formula, space group, case, theory, remark, result, lab value
TaFeAs, P-62m, -, MS1, doubtful: it relaxed to a cell whose proportions differ from the given one's by over 8%, formation energy per atom -0.32 eV atom⁻¹, -
Cr3Si-type Nb3Si, -, -, OFR2, -, N(E) within ~0.2 eV of EF 1.336 states/eV per atom, -
PdAgZnCd, F-43m, -, optB88-vdW, -, N(E) within ~0.2 eV of EF 0.324 states/eV per atom; average vF 11.67 10⁵ m/s, -
In8Bi2AsP3, Pm, -, DFT (PBEsol), -, N(E) within ~0.4 eV of EF 0.372 states/eV per atom, -
Ti4Mn3Pd, P4/mmm, +0.8% uniaxial strain along [110], r2SCAN meta-GGA, doubtful, N(E) within ~0.2 eV of EF 0.710 states/eV per atom; near-EF spin polarization -54.43 %; maximum local spin moment 2.518 μB; E_strained − E_unstrained 0.558 meV/atom; σ_uniaxial (tensile > 0) 1.467 GPa, -
Co5Pd4, I4/mmm, -, rSCAN, -, magnetization M 1.22 μ_B/atom, -
Fe3As, P63/mmc, -, HSE06 hybrid DFT, -, N(E) within ~0.2 eV of EF 0.299 states/eV per atom; near-EF spin polarization -27.94 %; maximum local spin moment 3.060 μB; energy relative to the Pm-3m phase 69.62 meV/atom, -
Nb5B6, Cmmm, "+1.5% uniaxial strain along [010], other dimensions held", mBEEF, -, N(E) within ~0.4 eV of EF 0.290 states/eV per atom, -
Cr3Pd, Pm-3n, on the lattice of V3Pd, r2SCAN meta-GGA, -, near-EF spin polarization -20.64 %; G_Hill 88.11 GPa; Hill Young's modulus EH 221.6 GPa; elastic constant C11 299.1 GPa; elastic constant C12 78.63 GPa; elastic constant C44 75.81 GPa, -
MnFe5Ni6, Cmmm, -, MEAM (force field), without LO-TO splitting, highest phonon wavenumber at q = 0 (without LO–TO splitting) 270 1/cm, -
Hf3Si5C8, P3m1, -, PET-OMAD-S (machine-learned potential), -, mean atomic volume 12.4 Å³/atom, -
WCo2Pt, I4/mmm, at 5 GPa, LAK, -, N(E) within ~0.4 eV of EF 0.408 states/eV per atom; maximum local spin moment 1.943 μB, -
ZrSn5Ga2O2, Amm2, -, HSE06 hybrid DFT, doubtful, N(E) within ~0.2 eV of EF 0.268 states/eV per atom, -
KNaSe, P4/nmm, -, MS2, doubtful: it includes the strain energy of another functional's geometry, formation energy per atom -1.18 eV atom⁻¹, -
IrNiCuAl, Pmmm, -, optPBE-vdW, -, formation energy per atom -0.38 eV atom⁻¹, -
NbReS3Se, P3m1, -, HSE06 hybrid DFT, -, calculated band-gap energy 0.00 eV, -
Mg6Rh2Pt, P-3m1, -, PET-OMAD-S (machine-learned potential), -, bulk elastic modulus 79 GPa, -
CdHgO2, P4/nmm, -, HSE06 hybrid DFT, -, N(E) within ~0.2 eV of EF 0.068 states/eV per atom, -
ordered SnTe0.25S1.75, P3m1, "+3% biaxial strain in the (0001) plane, other dimensions held", HISS, -, calculated Eg^dir 1.889 eV; hole conductivity effective mass (directional harmonic mean) 0.559 m_e, -
Ni2Se, Cmcm, "+2% uniaxial strain along [001], other dimensions held", optB88-vdW, -, N(E) within ~0.2 eV of EF 1.122 states/eV per atom, -
Pb2RuTaO6, P4/mmm, -, HSE06 hybrid DFT, -, magnetization M 0.10 μ_B/atom, -
BaB2PbO6, R-3, -, N12, without LO-TO splitting, highest phonon wavenumber at q = 0 (without LO–TO splitting) 1236 1/cm, -
MoRuCoAl, Pmmm, -, r2SCAN meta-GGA, without LO-TO splitting, highest phonon wavenumber at q = 0 (without LO–TO splitting) 364 1/cm, -
CrV2CN2, I4/mmm, -, PET-OMat-S (machine-learned potential), not the ground state, mean atomic volume 8.7 Å³/atom, -
BiSb3S2Se2Te2, Pm, -1.2% uniaxial strain along [100], HSE06+D3, -, calculated band-gap energy 0.61 eV, -
D03 Mn3Ga, -, "+3% biaxial strain in the (111) plane, other dimensions held", DFT-LDA, -, N(E) within ~0.2 eV of EF 1.141 states/eV per atom; average vF 1.543 10⁵ m/s; maximum local spin moment 2.224 μB; magnetocrystalline anisotropy K per atom (K > 0 for an easy axis) -0.007 meV/atom; K_MCA (> 0 for an easy axis) -0.102 MJ/m³; orbital moment of the most magnetic element 0.032 μB, "unstrained Mn3Ga (D0_22, I4/mmm): magnetic anisotropy constant 1 MJ/m³ (298 K); unstrained Mn3Ga (I4/mmm): ordered moment 2 μB (powder, for Mn, neutron diffraction)"
FrAuCu2S2, C2/m, -, DFT (PBEsol), -, unit cell dimension a 9.830 Å; b-axis lattice constant 5.286 Å; unit-cell parameter c 6.450 Å; mass per unit volume 6.056 g/cm^3; mean nearest-neighbor separation 2.419 Å; conventional unit cell angle β 90.31 °, -
Cd5Zn2Te7, R3m, -, MACE-MPA-0 (machine-learned potential), -, formation energy per atom -0.48 eV atom⁻¹, -
Sr2Pd3CuBi4, P-4m2, -2.4% uniaxial strain along [100], optB86b-vdW, -, N(E) within ~0.2 eV of EF 0.450 states/eV per atom, -
TiSnZrS6, P-31c, -, r2SCAN+rVV10, -, CBM effective mass 0.75 m_e, -
Ba2PH, P4/nmm, -, DFT (PBEsol), -, CBM effective mass 0.24 m_e, -
MnRu2Li, Fm-3m, -, DFT-LDA, not the ground state, N(E) within ~0.2 eV of EF 1.065 states/eV per atom; average vF 2.603 10⁵ m/s; maximum local spin moment 0.000 μB, -